First-principles data

cubic perovskite AlLaO3 by RS-DDH → calculated bandgap 5.27 eV; vs measured: AlLaO3 (R-3c): band gap 5.6 eV (single crystal, optical measurement)